DFT results

Formula; Symmetry; System; Functional; Remark; Result; observed
Fe2Mn; I4/mmm; -; DFT-r2SCAN; -; "maximum local magnetic moment 3.25 μ_B; magnetization 0.00 T; unsigned degree of spin polarisation at EF 0.0 %; E(lowest non-FM order) − E(FM) -31 meV per magnetic atom"; -
CdSiSe2S; P4_2/mnm; -; DFT-r2SCAN; -; calculated Kane energy parameter of the lowest vertical band-to-band transition 0.00 eV; -
CaGe2O5; Pbam; -; DFT-r2SCAN; -; E_form -2.3 eV/atom; -
K2CdSe2O6; R-3m; -; DFT-r2SCAN; -; magnetization M 0.0 μB per atom; -
KSbS2; C2/c; temperature: 300, bands: hse06, carriers: holes, doping: 19; perturbation theory (r2SCAN); -; electronic contribution to the dielectric constant as entered in AMSET 5.1; -
Nb3TeCl7; P-3m1; -; r2SCAN+rVV10 with independent particles and HSE06's gap, at long wavelengths; -; "zero-frequency birefringence at the independent-particle level 0.382; n(0) (IPA) 2.58"; -
KNO; C2/m; -; DFT-r2SCAN; -; magnetization M 0.0 μB per atom; -
Ga2Hg3Te5Br2; Amm2; -; HSE06 with spin-orbit coupling; -; "bandgap calculated using HSE06 with SOC 0.89 eV; spin splitting at the top of the valence band with the HSE06 hybrid functional 62 meV; αR (VBM, HSE06) 1.49 eV Å; HSE06 VB-edge uniaxial spin fraction 98 %; overall single-axis fraction of the VBM spin texture (HSE06) 97 %; CBM spin splitting (HSE06) 32 meV"; -
CdPtGe; F-43m; -; a learned potential, on a structure that the potential relaxed and DFT didn't; -; "volume after relaxation with a machine-learning interatomic potential instead of DFT 19.20 Å^3/atom; E_f (MLIP energy and geometry, not DFT-relaxed) -0.195 eV/atom; ΔE_MLIP vs. competing phases (MLIP-relaxed, not DFT-relaxed) 143 meV atom⁻¹"; -
Au2O3; Fdd2; -; the Wannier-Mott model (on r2SCAN's masses and permittivity); -; "effective Bohr radius of the Mott-Wannier exciton 4.4 Å; Wannier–Mott exciton Rydberg energy Ry* 0.213 eV"; -
yttrium platinum antimonide; P6_3mc; -; DFT-r2SCAN; -; "density 10.00 g/cm^3; energy above the lowest-energy combination of other phases 113 meV atom⁻¹; cohesive energy of the solid 5.36 eV/atom; DOS at the Fermi level 0.09 per eV per atom"; -
ordered Sr0.5Ca3.5Pd; C2/m; -; r2SCAN, from the optical spectrum; -; intraband plasma frequency 2.55 eV; -
K2Ge3O7; C2/c; -; r2SCAN+rVV10; -; "density 4.52 g/cm^3; energy above the lowest-energy combination of other phases 34 meV atom⁻¹; cohesive energy of the solid 4.78 eV/atom"; -
Sn2InBr5; I4/mcm; -; r2SCAN+rVV10 with independent particles and HSE06's gap, where absorption reaches 1 per μm; by direct transitions alone, 0.27 eV above the indirect gap; absorption onset (α = 1 μm⁻¹) 3.08 eV; -
CuTaGeSi; P4/nmm; -; DFT-r2SCAN; -; atomic volume 14 Å^3/atom; -
Ba2TlBi; Amm2; -; DFT-r2SCAN; -; calculated energy band gap 0.0 eV; -
hexagonal InHoO3; -; -; DFT-r2SCAN; -; atomic volume 14 Å^3/atom; -
ordered Mg0.5Zn0.5PtSn; P-4m2; -; DFT-PBEsol; -; "density 9.95 g/cm^3; DOS at the Fermi level 0.39 per eV per atom"; -
BaIr2P2; P3121; -; DFT-r2SCAN; -; "density 9.90 g/cm^3; energy above the lowest-energy combination of other phases 25 meV atom⁻¹; cohesive energy of the solid 5.60 eV/atom"; -
Ga2ZnP4; C2; -; DFT-r2SCAN; -; atomic volume 20 Å^3/atom; -
aluminium thiophosphate; I222; -; r2SCAN+rVV10; -; atomic volume 24 Å^3/atom; AlPS4 (P222): volume = 23.99 Å³/atom (diffraction)
BaPb2Br2F4; I4/mmm; -; r2SCAN+rVV10; -; "density 6.91 g/cm^3; energy above the lowest-energy combination of other phases 22 meV atom⁻¹; cohesive energy of the solid 4.31 eV/atom"; -
KP3S2; P2_1/m; -; DFT-r2SCAN; -; magnetization M 0.0 μB per atom; -
InMg3; Fm-3m; compare: structure; RPBE; -; DFT-RPBE band gap energy Eg 0.00 eV; InMg3 (AuCu3 type, Pm-3m): band gap = 0 eV (a metal, no gap)